Simulation summary

Q: What does MACE-MPA-0 (machine-learned potential) give for GeMn5 (P-62m, hexagonal)?
A: The polycrystalline shear modulus in the Voigt-Reuss-Hill approximation is 53.16 GPa, the E_VRH is 141.5 GPa, the elastic stiffness constant C11 is 242.2 GPa, the elastic stiffness constant C12 is 139.8 GPa, the elastic stiffness constant C13 is 59.31 GPa and the elastic stiffness constant C33 is 261.1 GPa.

Task: estimate the HSE result for Cs2H6Si (Fm-3m, cubic).
Answer: calculated minimum direct band gap 3.800 eV, polycrystalline shear modulus in the Voigt-Reuss-Hill approximation 8.56 GPa, E_VRH 21.84 GPa, elastic stiffness constant C11 27.60 GPa, elastic stiffness constant C12 10.54 GPa and elastic stiffness constant C44 8.58 GPa

Q: What does GGA-PBEsol give for NbV5 (Cmmm, orthorhombic) (remark: without LO-TO splitting)?
A: The top zone-centre optical mode is 274 cm^-1.

Q: What does optB88-vdW give for ReS6W2 (P-6m2, hexagonal)?
A: The density of states within about 0.2 eV of the Fermi energy is 0.418 states/eV per atom.

Q: What does r²SCAN give for O8TiV3 (Pm, monoclinic)?
A: The shortest V–neighbor distance in the first coordination shell is 1.681 Å and the maximum first-shell bond length around vanadium is 1.938 Å.

Q: What does r²SCAN give for PbSb2O6-type nickel antimonate (P = 1.5 GPa)?
A: The maximum site-projected spin moment is 1.715 μB.
In the lab, NiSb2O6 (P42/mnm) at ambient pressure shows an ordered moment of 1.6 μB (for Ni, 1.5 K, neutron powder diffraction).

Task: estimate the HSE result for wurtzite magnesium telluride.
Answer: calculated energy gap 3.3 eV
In experiments on it, the band gap is 3.49 eV (β, wurtzite, direct).

Task: estimate the AM05 result for AlH5Na2 (P4/mmm, tetragonal).
Answer: volume per atom 12 A^3/atom

Task: estimate the r²SCAN result for HfCoGa2 (Cmcm) (-1% biaxial strain in the (100) plane).
Answer: calculated energy gap 0.0 eV

Q: What does HSE06+BSE give for C4H5IN2O (P-1) (-4.5% biaxial strain in the (010) plane)?
A: The binding energy E_b of the lowest-energy direct exciton is 1.628 eV, the E_opt (first bright exciton) is 3.941 eV and the RI at 589 nm (incl. excitons) is 1.913.

Q: What does vdW-DF3-opt1 give for C18H10F2N2O4 (P-1, triclinic) (P = 1 GPa)?
A: The volume per atom is 9 A^3/atom.
Measurements on C18H10F2N2O4 (P-1) at ambient pressure find a volume of 10.92 Å³/atom (293 K, diffraction).

Task: estimate the PET-OMat-S (machine-learned potential) result for Ga6AsP5 (C222) (-1.6% uniaxial strain along [010]).
Answer: volume per atom 21 A^3/atom

Q: What does GGA-PBEsol give for AsMnMo (P4/nmm, tetragonal) (+3% uniaxial deformation along [100], cell otherwise fixed)?
A: The net magnetization is 0.0 Bohr magnetons per atom.

Task: estimate the MACE-MPA-0 (machine-learned potential) result for HgTe7Zn6 (I-4m2, tetragonal).
Answer: polycrystalline shear modulus in the Voigt-Reuss-Hill approximation 19.11 GPa, E_VRH 50.06 GPa, elastic stiffness constant C11 74.69 GPa, elastic stiffness constant C12 20.30 GPa, elastic stiffness constant C13 36.10 GPa and elastic stiffness constant C33 59.76 GPa

Q: What does r²SCAN give for Ag2Br4KRb5 (C2/m, monoclinic) (-2.25% uniaxial deformation along [100], cell otherwise fixed)?
A: The total energy per atom referenced to zero strain is 1.343 meV atom⁻¹ and the tension-positive uniaxial stress is -0.461 GPa.

Task: estimate the r²SCAN result for Al2NiPt (Pm-3m, cubic) (remark: doubtful).
Answer: ΔE relative to the Fm-3m configuration 20.86 meV atom⁻¹

Q: What does r²SCAN+D3(BJ) give for CH6BF4N3 (R3m, rhombohedral) (P = 4 GPa)?
A: The volume per atom is 8 A^3/atom.
Experimentally, CH6BF4N3 (R3m) at ambient pressure has a volume of 9.73 Å³/atom (diffraction).

Q: What does HSE give for CLu2 (P-3m1, trigonal)?
A: The calculated energy gap is 0.0 eV.

Task: estimate the rSCAN result for Ga2PdPtTi2 (P-6m2, hexagonal) (remark: doubtful: it includes the strain energy of another functional's geometry).
Answer: heat of formation -0.8 eV per atom

Q: What does HSE give for PbZn4SSe4 (I-4m2)?
A: The calculated minimum direct band gap is 2.214 eV.

Task: estimate the r²SCAN result for ordered Al0.5Ga0.5 (R-3m, rhombohedral) (biaxially strained by -1.5% in the (0001) plane) (remark: doubtful: the k-mesh, or the interpolation on it, may be too coarse).
Answer: minimum optical phonon frequency ω_min at the Γ point (imaginary modes negative) 100.6 cm^-1

Task: estimate the LAK result for BaBiBrCa (R-3m, rhombohedral).
Answer: heat of formation -1.6 eV per atom

Q: What does BLYP give for ScMn2P2 (I4/mmm)?
A: The volume per atom is 14 A^3/atom.

Q: What does r²SCAN give for Ag4EuSn4Sr (P4mm, tetragonal) (remark: doubtful)?
A: The density of states within about 0.2 eV of the Fermi energy is 0.734 states/eV per atom.

Task: estimate the HSE06+D3 result for monoclinic benzene (C6H6) (P21/c).
Answer: theoretical density 1.131 g/cm^3, average nearest-neighbour interatomic distance 1.083 Å, β angle of the conventional unit cell 111.5 °, shortest H–neighbor distance in the first coordination shell 1.083 Å and maximum first-shell bond length around hydrogen 1.083 Å

Q: What does r²SCAN give for HoFe3B2 (P6/mmm) (remark: doubtful)?
A: The density of states within about 0.2 eV of the Fermi energy is 1.309 states/eV per atom.

Q: What does BEEF-vdW give for Nb3V (Cmcm)?
A: The volume per atom is 17 A^3/atom.

Q: What does GGA-PBEsol give for CrFe2Si3 (Cmmm, orthorhombic)?
A: The minimum optical phonon frequency ω_min at the Γ point (imaginary modes negative) is 180.6 cm^-1.

Q: What does SevenNet-0 (machine-learned potential) give for F6OsPb (R-3m, rhombohedral)?
A: The volume per atom is 15 A^3/atom.

Task: estimate the HSE06+D3 result for titanium dichloride (TiCl2) (Fmm2, orthorhombic) (biaxially strained by -0.5% in the (010) plane).
Answer: calculated minimum direct band gap 1.688 eV, total energy per atom referenced to zero strain 0.864 meV atom⁻¹ and half-trace of the in-plane stress tensor (compression negative) -0.937 GPa

Q: What does AM05 give for CdPbSTe (R3m, rhombohedral) (biaxially strained by +3% in the (0001) plane)?
A: The calculated energy gap is 0.2 eV.

Q: What does r²SCAN+D3(BJ) give for C10H4Bi2S2 (P21/c) (+1% biaxial strain in the (001) plane)?
A: The calculated energy gap is 0.0 eV.